DFT results

Formula & Symmetry & Case & Method & Remark & Top optical phonon [cm⁻¹] & lab value \\
\hline
AlIn$_{4}$CuS$_{8}$ & P$\bar{4}$2m, #111 & in the CuIn$_{4}$AlSe$_{8}$ lattice & GGA-PBEsol & without LO-TO splitting & 406 & - \\
linzhiite (iron disilicide) & - & +2% axial strain along [001] at fixed cross-section & HSE & without LO-TO splitting & 541 & - \\
AuC2N3 & Cmcm & - & r2SCAN+D3(BJ) & without LO-TO splitting & 2436 & - \\
strontium dioxide & C2/c, #15 & external pressure of 2.5 GPa & GGA-PBEsol & without LO-TO splitting & 904 & SrO2 (I4/mmm) at ambient pressure: highest zone-centre phonon = 865 cm⁻¹ (powder, Raman) \\
ordered MoS$_{0.25}$Te$_{1.75}$ & P3m1, #156 & -3% axial strain along [0001] at fixed cross-section & rVV10 & without LO-TO splitting & 348 & - \\
NiPtFe & I4mm, #107 & - & r²SCAN & without LO-TO splitting & 273 & - \\
ZnBeSi$_{2}$As$_{4}$ & I$\bar{4}$, #82 & - & N12 & without LO-TO splitting & 545 & - \\
Ti$_{4}$Si$_{3}$GeSe$_{4}$ & I$\bar{4}$2m, #121 & - & r²SCAN & without LO-TO splitting & 430 & - \\
Ba$_{2}$SbBr & P4/mmm, #123 & - & AM05 & without LO-TO splitting & 111 & - \\
Al$_{2}$In & I4/mmm, #139 & - & PET-OMat-S (machine-learned potential) & without LO-TO splitting & 247 & - \\
ordered Hg$_{0.6}$Zn$_{0.4}$Se & R3m, #160 & - & PET-MAD-S 1.6 (machine-learned potential) & without LO-TO splitting & 222 & - \\
PdY & Cmcm, #63 & - & GGA-PBEsol & without LO-TO splitting & 173 & - \\
Ag$_{3}$LiI$_{4}$ & I$\bar{4}$2m, #121 & - & GFN1-xTB (tight binding) & without LO-TO splitting & 352 & - \\
Mg$_{2}$GeSiAs$_{4}$ & I$\bar{4}$, #82 & - & r²SCAN & without LO-TO splitting & 384 & - \\
AlCuCOCl$_{4}$ & P$\bar{1}$, #2 & [100] axis strained uniaxially by -1% & rVV10 & without LO-TO splitting & 2079 & - \\
Zn$_{3}$RbCs$_{2}$H$_{9}$ & R$\bar{3}$m, #166 & - & GGA-PBEsol & without LO-TO splitting & 1255 & - \\
KTaAs2 & I-42d & - & GGA-PBEsol & without LO-TO splitting & 296 & - \\
Co$_{3}$Fe & R$\bar{3}$m, #166 & - & SevenNet-l3i5 (machine-learned potential) & without LO-TO splitting & 421 & - \\
ordered Ga$_{0.6}$Al$_{0.4}$P & Imm2, #44 & - & r²SCAN & without LO-TO splitting & 451 & - \\
Ga$_{3}$InTe$_{3}$Se & P3m1, #156 & (0001)-plane biaxial strain: +1.5% & rVV10 & without LO-TO splitting & 261 & - \\
ThLi$_{2}$Rb$_{2}$O$_{4}$ & C2/m, #12 & (010)-plane biaxial strain: +1.5% & GGA-PBEsol & without LO-TO splitting & 553 & - \\
Ru5Ni & P-6m2 & - & GGA-PBEsol & without LO-TO splitting & 276 & - \\
chalcopyrite ZnSnP2 & I-42d & +0.8% uniaxial strain along [001] & r²SCAN & without LO-TO splitting & 354 & - \\
Ga$_{3}$Ba$_{3}$Ge$_{2}$SbO$_{14}$ & P321, #150 & - & r²SCAN & without LO-TO splitting & 826 & - \\